Computed values

We ran rSCAN on WVSeTe3 in P3m1, #156 (at the lattice parameters of WMoSeTe3) and found that its maximum atom-resolved spin moment is 1.188 μB.
When IrNiSi2 in Pm is calculated with PBEsol, the density ρ is 9.698 g/cm3, the average nearest-neighbor distance is 2.331 angstrom, the a-axis length is 7.860 angstrom, the lattice parameter b is 3.420 angstrom, the length of lattice vector c is 7.872 angstrom and the lattice parameter β (conventional cell) is 96.31 degrees.
We ran PBE on wurtzite GaN in P63mc (+1.8% shear strain between [0001] and [11-20]) and found that its strain energy is 1.061 meV/atom and its τ is 1.607 GPa.
We ran PBEsol on HfZrC2 in P4/mmm and found that its electronic density of states near the Fermi level (within about 0.2 eV) is 0.142 states/eV per atom.
We ran PBEsol on LaHg2 in P6/mmm, #191 ((0001) plane strained biaxially by -3%) and found that its lowest zone-centre optic mode frequency (negative when imaginary) is 46.36 1/cm.
When Si5GeN8 in Pm, #6 (-1.2% [010] uniaxial strain) is calculated with HSE06@PBE, the theoretical bandgap energy is 5.7 eV.
When W2MoO9 in Cmmm (+2% biaxial strain in the (010) plane) is calculated with PBE, the distance from W to its farthest first-shell neighbor is 1.950 angstrom and the lattice strain perpendicular to the (010) planes is -0.622 %.
We ran PBE on PbSi3CGe3 in Pmm2, #25 ((100) plane strained biaxially by -1%) and found that its electronic density of states near the Fermi level (within about 0.2 eV) is 0.217 states/eV per atom.
When Li2CrCoP2 in P-4m2, #115 is calculated with PBE, the magnetization M is 0.3 Bohr magnetons per atom.
When ScVB4 in Pmmm, #47 is calculated with MACE-MPA-0 (machine-learned potential), the ΔE_f is -0.8 eV per atom.
We ran MEAM (force field) on A15 V3Pt ((110) plane strained biaxially by +1.5%) and found that its atomic volume is 14 Å^3/atom. As measured, unstrained V3Pt (Pm-3n) has a volume of 13.95 Å³/atom (diffraction).
We ran PBE on PbCdS2 in P3m1, #156 and found that its atomic volume is 31 Å^3/atom.
We ran PBE on HfTiSi2 in P21/m and found that its electronic density of states near the Fermi level (within about 0.2 eV) is 0.282 states/eV per atom.
We ran vdW-DF-C09 on Al3B5N8 in Imm2 (at 1.5 GPa) (remark: doubtful) and found that its hole conductivity effective mass (directional harmonic mean) is 1.147 m_0.
We ran PET-OMAD-S (machine-learned potential) on RhIrO4 in Cmmm, #65 and found that its atomic volume is 10 Å^3/atom.
We ran revTPSS on Li2Hf2O5 in P4/mmm, #123 and found that its hole conductivity effective mass (directional harmonic mean) is 1.687 m_0.
When AlBNSb in P-6m2, #187 is calculated with PET-MAD-S 1.6+D3(BJ) (machine-learned potential), the atomic volume is 18 Å^3/atom.
We ran PBEsol on Ba4Ti3O10 in Cmce (+1.2% uniaxial strain along [010]) and found that its distance from Ba to its farthest first-shell neighbor is 2.916 angstrom and its mean transverse strain ε_trans is -0.220 %.
We ran PBE on pyrochlore yttrium pyrogermanate (+1.2% [111] uniaxial strain) and found that its hole conductivity effective mass (directional harmonic mean) is 1.671 m_0, its strain energy is 1.202 meV/atom and its uniaxial stress (tension positive) is 3.013 GPa.
We ran PBE on SrAg2Ga in R-3m, #166 and found that its ΔE_f is -0.3 eV per atom.
When LiCdO2 in R-3m is calculated with PBEsol, the density ρ is 5.850 g/cm3, the average nearest-neighbor distance is 2.189 angstrom, the a-axis length is 3.189 angstrom, the length of lattice vector c is 14.63 angstrom and the ⟨d⟩ from the Li site to its 6 NNs is 2.168 angstrom.
We ran LDA on Ge5S3Te2 in I4/mmm, #139 and found that its atomic volume is 22 Å^3/atom.
We ran PBEsol on an atomically thin sheet of chromium(III) oxychloride (CrOCl) and found that its E_vac − E_CBM is 4.7 eV.
When LaFePtGa2 in I-4m2 is calculated with PBE, the atomic volume is 19 Å^3/atom.
When MgZnW2O8 in P2, #3 (+1.2% [001] uniaxial strain) is calculated with PBEsol, the theoretical E_g (direct) is 3.120 eV.
We ran HSE06 on an atomically thin sheet of PbBi2Te4 and found that its theoretical bandgap energy is 1.4 eV.
We ran PBE on GeSi2 in C2/c (-3.6% biaxial strain in the (001) plane) and found that its atomic volume is 20 Å^3/atom.
We ran PBE on Si6CSn5 in Cm (-1.2% uniaxial strain along [100]) and found that its atomic volume is 22 Å^3/atom.
We ran r2SCAN on CoNi2Fe3 in P3m1, #156 and found that its electronic density of states near the Fermi level (within about 0.2 eV) is 0.707 states/eV per atom, its spin polarization near E_F is -63.82 % and its maximum atom-resolved spin moment is 2.897 μB.
When BaSrTi2O6 in Pm (+2.4% biaxial strain in the (001) plane, other dimensions held) is calculated with r2SCAN (remark: doubtful), the hole conductivity effective mass (directional harmonic mean) is 1.317 m_0.
We ran PBE on NaMo3Se3 in P6_3/m, #176 and found that its atomic volume is 22 Å^3/atom.
We ran HSE06@PBE on InAl3N4 in P3m1, #156 and found that its theoretical bandgap energy is 2.6 eV.